| Compound | Space group | expt. | Method | Incompressibility [GPa] |
|---|---|---|---|---|
| Ni5Sb4Se | P63/mmc | - | r²SCAN | 124 |
| orthorhombic ScTe3 | Cmcm, #63 | - | GGA-PBEsol | 41 |
| rutile VO2 | P42/mnm | VO2 (monoclinic M1, P21/c): bulk modulus 194 GPa (single crystal, 300 K, single-crystal XRD equation of state) | r²SCAN | 242 |
| Cs2PdSe16 | P-4b2 | - | r2SCAN+rVV10 | 20 |
| orthorhombic SnSiO4 | Cmcm, #63 | - | r²SCAN | 117 |
| orthorhombic CuZnAsO4 | Pnma, #62 | - | r2SCAN+U | 124 |
| orthorhombic Pd2B | Pbcn, #60 | - | r²SCAN | 189 |
| tetragonal Be2SnGeP4 | P-4m2, #115 | - | r²SCAN | 86 |
| cubic LiNi2O4 | P4_332, #212 | - | r2SCAN+U | 147 |
| trigonal GaGeAs | P3m1, #156 | - | r2SCAN+rVV10 | 74 |
| orthorhombic Ba3Al2TiO4(BO3)2F2 | Amm2, #38 | - | r²SCAN | 136 |
| monoclinic MgTi2N3 | C2/m, #12 | - | GGA-PBEsol | 246 |
| orthorhombic NH4AlGeO4 | Pna2_1, #33 | - | r²SCAN | 48 |
| orthorhombic YWB4 | Cmmm, #65 | - | r2SCAN+rVV10 | 231 |
| orthorhombic TiW | Cmmm, #65 | - | r²SCAN | 202 |
| RaFe2As2 | I4/mmm | - | r²SCAN | 59 |